MnNi5 [P-62m] | GGA-PBEsol (remark: without LO-TO splitting) | highest optical phonon frequency at Γ 301 1/cm
NbMoRuCo [F-43m] | PBEsol+SOC | magnetization M 0.13 μB per atom
FeNi [R-3m] | PBEsol+DMFT | largest long-lived d-shell local moment in the paramagnetic state 1.774 μB | maximum short-time (τ = 0) d-shell moment 2.362 μB | quasi-particle mass in units of the bare band mass 3.391
RuAu2O2F4 [C2/m] | r²SCAN (remark: doubtful: it relaxed to a cell whose proportions differ from the given one's by over 8%) | conduction-band effective mass 0.96 m_e
Mo3S4Se2 [Cm], +3% biaxial strain in the (001) plane, other dimensions held | GFN1-xTB (tight binding) (remark: doubtful: it relaxed to a cell whose proportions differ from the given one's by over 8%) | calculated bandgap 0.83 eV
W2Rh4CuNi [P4/nmm] | GGA-PBEsol | enthalpy of formation -0.18 eV per atom
Ni2Cu7 [Immm] | HSE | calculated bandgap 0.00 eV
HgBr2 [Cmc21], at 4.5 GPa | DFT-LDA | volume per atom 24.6 Å³/atom [experiment: HgBr2 (Cmc21) at ambient pressure: volume = 32.73 Å³/atom (diffraction)]
cinnabar-type HgSe [P3221], at 0.5 GPa | r²SCAN+D3(BJ) | hole conductivity effective mass (directional harmonic mean) 1.827 m_e [experiment: HgSe (zinc blende, F-43m) at ambient pressure: hole mass = 0.78 m_e]
AgAl2S4 [P-42m] | N12 | calculated bandgap 0.00 eV
CuGeO3 [R3c] | GGA-PBEsol | enthalpy of formation -1.14 eV per atom
M-type LuTaO4 [C2/c], +0.5% biaxial strain in the (001) plane | r²SCAN | hole conductivity effective mass (directional harmonic mean) 1.826 m_e | E_strained − E_unstrained 0.278 meV per atom | mean in-plane stress σ∥ (positive = tensile) 1.257 GPa